Simulation summary

According to r2SCAN meta-GGA, BaCeO3 (barium cerate) (space group Imma, orthorhombic) has a volume of 17.2 Å³/atom. As measured, BaCeO3 (Pnma) has a volume of 17.02 Å³/atom (298 K, diffraction).